DFT results

FeMn (R-3m) was studied in LDA (remark: not the ground state; doubtful: it includes the strain energy of another functional's geometry), where its energy relative to the Pmma structure equals 97.91 meV/atom.

Within PET-MAD-S 1.6 (machine-learned potential), RuTa6Zr (I4/mmm) is found to have a volume of 17.8 Å³/atom.

Within HSE06, Ba2Fe2N3Na (C2/c) is found to have a density of 5.054 g/cm³, a mean distance to the nearest neighbour of 2.156 Å, a lattice constant a of 6.847 Å, a lattice constant b of 11.87 Å, a lattice constant c of 7.300 Å and a mean distance from the Na site to its 2 nearest neighbours of 2.402 Å.

Within HSE06+D3, alpha-N (Pa-3) (at 1 GPa) (remark: doubtful: the pseudopotential, basis or grid may have caused an error) is found to have a lattice constant a of 5.285 Å, a density of 1.261 g/cm³ and a change in volume of -13.49 %. When N (α, Pa-3) at ambient pressure is measured, a = 5.661 Å (below -237.6 °C). When N2 (cubic, Pa-3) at ambient pressure is measured, the density is 1.03 g/cm³.

Within PBEsol, Be2F8Na2Sr (R-3m) (+1.2% shear strain between [11-20] and [1-100]) is found to have a mean electron effective mass of 0.55 m_e.

GaNi5Si (P4/mmm) was studied in r²SCAN+rVV10, where its density of states within about 0.2 eV of the Fermi level equals 0.939 states/eV per atom.

Ca2MgSbBi (Cmc21) was studied in PBEsol, where its volume equals 29.5 Å³/atom.

Co3NiSi6Ta2 (R3m) (at 9 GPa) was studied in PBEsol, where its density of states within about 0.4 eV of the Fermi level equals 0.353 states/eV per atom.

Within r²SCAN+rVV10, Sc2Al2GaN5 (R-3m) is found to have a mean electron effective mass of 0.49 m_e.

Al2Fe (Fddd) was studied in PBEsol, where its formation energy equals -0.36 eV/atom. When Al2Fe (P-1) is measured, the formation enthalpy is -18.9 kcal/mol (298 K).

RuPt4NiSi4 (Amm2) (on the lattice of RuPt4NiGe4) was studied in r2SCAN, where its elastic Debye temperature equals 292.9 K.

Within PBEsol, Pt4Rh3 (Immm) (+2.4% uniaxial strain along [001]) is found to have a volume of 14.5 Å³/atom.

Within HSE06, AuO2Sr (Cmmm) (remark: doubtful: it includes the strain energy of another functional's geometry) is found to have a formation energy of -1.42 eV/atom.

Within r2SCAN, Ga2Pd2Pt (C2) is found to have a volume of 15.6 Å³/atom.

Within HISS, Fe7Ni3PdRh3 (P4mm) (on the lattice of Fe7Co3PdNi3) (remark: doubtful: the run may have ended in a false, metastable or unconverged electronic or spin state) is found to have a net magnetic moment of 1.93 μB/atom.

Within PBEsol, PbPt3SbZn (Cm) is found to have a formation energy of -0.33 eV/atom.

ordered Mg0.8Zn0.2S (R-3m) was studied in PET-MAD-S 1.6 (machine-learned potential), where its bulk modulus equals 84 GPa.

NiPtZn7 (Fmm2) was studied in MACE-MPA-0 (machine-learned potential), where its shear modulus (Hill average) equals 31.18 GPa, its Young's modulus (Hill average) equals 84.45 GPa, its Poisson's ratio (Hill average) equals 0.354, its longitudinal speed of sound in a polycrystal equals 3.841 km/s, its transverse speed of sound in a polycrystal equals 1.825 km/s and its elastic Debye temperature equals 253.5 K.

CoPd2Re (I4/mmm) was studied in PBEsol, where its lowest optical phonon at the zone centre (negative if imaginary) equals 30.95 cm⁻¹.

HfNi4Si4Zr (Cmmm) was studied in vdW-DF3-opt2, where its volume equals 13.5 Å³/atom.

Within MACE-MPA-0 (machine-learned potential), Al4Fe5Mn (P4/mmm) is found to have a shear modulus (Hill average) of 88.58 GPa, a Young's modulus (Hill average) of 220.3 GPa, an elastic constant C11 of 215.1 GPa, an elastic constant C12 of 104.8 GPa, an elastic constant C13 of 116.5 GPa and an elastic constant C33 of 183.4 GPa.

Ga5H9 (I4mm) (at 1 GPa) was studied in rev-vdW-DF2, where its onset of strong absorption (10 per μm) equals 2.498 eV, its reflectance at 589 nm equals 22.56 %, its refractive index at 589 nm equals 2.808, its extinction coefficient at 589 nm equals 0.061, its refractive index at 193 nm equals 1.814 and its extinction coefficient at 193 nm equals 1.548.

Ba3Fe2GeO9 (P-3m1) was studied in PBEsol, where its spin polarisation near the Fermi level equals -8.37 %, its shear modulus (Hill average) equals 97.74 GPa, its Young's modulus (Hill average) equals 244.4 GPa, its elastic constant C11 equals 312.4 GPa, its elastic constant C12 equals 97.39 GPa and its elastic constant C13 equals 79.15 GPa.

Al2Mg2Se5 (P-3m1) was studied in r²SCAN+D3(BJ), where its volume equals 22.9 Å³/atom.

Ir3TiAl4 (P2/m) was studied in LDA (VWN), where its density of states within about 0.2 eV of the Fermi level equals 0.455 states/eV per atom.

Within r2SCAN, CMnN2 (R-3m) is found to have a lattice constant a of 3.321 Å, a lattice constant c of 14.30 Å, a density of 3.463 g/cm³ and a mean distance to the nearest neighbour of 1.483 Å. Experiment gives CMnN2 (R-3m) a = 3.358, c = 14.347 Å (293 K, X-ray diffraction).

GeNi2 (P-62m) was studied in PBEsol, where its volume equals 11.6 Å³/atom.

Within HSE06, BiO4Yb (I41/amd) (remark: 4f levels left out) is found to have a computed band gap of 2.52 eV.

BrI2PbTl (Pmmm) (at 1.5 GPa) was studied in r2SCAN, where its hole mass (harmonic mean over directions) equals 0.312 m_e.

Within LDA, YOBr (P4/nmm) (on the lattice of SbOBr) is found to have a mean electron effective mass of 0.66 m_e.

ordered Hg0.4Zn0.6S (R3m) was studied in PET-OMAD-S (machine-learned potential), where its shear modulus (Hill average) equals 24.48 GPa, its Young's modulus (Hill average) equals 65.46 GPa, its elastic constant C11 equals 95.21 GPa, its elastic constant C12 equals 50.36 GPa, its elastic constant C13 equals 46.70 GPa and its elastic constant C33 equals 128.9 GPa.

Within r2SCAN, Pb2SSe2TeZn2 (Amm2) is found to have a computed smallest direct gap of 1.345 eV.